La2O2Se (space group P-3m1) | r2SCAN+rVV10 | cell volume per atom: 21 Å3/atom; vs measured: volume = 20.44 Å³/atom (diffraction)
hexagonal SrK<sub>2</sub>P<sub>6</sub> (space group P6/mmm, #191) | LAK | E<sub>form</sub>: -0.7 eV atom⁻¹
tetragonal HgTl<sub>2</sub>CsCl<sub>5</sub> (space group I4/mcm, #140) | DFT (PBE) | magnetic moment per atom: 0.0 μB per atom
tetragonal Th<sub>2</sub>Ni<sub>3</sub>La<sub>2</sub>O<sub>10</sub> (space group I4/mmm, #139) | DFT (r2SCAN) | largest local moment: 1.46 μ_B | volume magnetization μ<sub>0M</sub>: 0.00 T
monazite-type CaSO<sub>4</sub> | DFT (r2SCAN) | energy above the convex hull of competing phases: 28 meV atom⁻¹
cubic CdCs<sub>2</sub>I<sub>4</sub> (space group Fd-3m, #227) | r2SCAN+rVV10 | E<sub>form</sub>: -1.2 eV atom⁻¹
orthorhombic HfLiRbF<sub>6</sub> (space group Cmcm, #63) | DFT (r2SCAN) | cell volume per atom: 15 Å3/atom
cubic CdSeS (space group P2<sub>1</sub>3, #198) | DFT (r2SCAN) | density: 5.37 g/cm³ | energy above the convex hull of competing phases: 75 meV atom⁻¹ | E<sub>coh</sub>: 2.65 eV atom⁻¹
triclinic Ni<sub>3</sub>PbO<sub>6</sub> (space group P-1, #2) | r2SCAN+U | cell volume per atom: 12 Å3/atom
monoclinic CoRbF<sub>4</sub> (space group P2<sub>1</sub>/c, #14) | r2SCAN+U fit to orders | magnon bandwidth from energy mapping: 42 meV | Weiss constant from a fit to ordered spin states: -324 K | magnon velocity from energy mapping: 16.9 km/s | molecular-field Néel point (fit to ordered spin states): 321 K
cubic Sc<sub>3</sub>Sb (space group Pm-3m, #221) | DFT (PBE) | cell volume per atom: 23 Å3/atom
tetragonal Ti<sub>3</sub>Eu<sub>2</sub>Na<sub>2</sub>O<sub>10</sub> (space group I4/mmm, #139) | DFT (r2SCAN) | E<sub>form</sub>: -3.1 eV atom⁻¹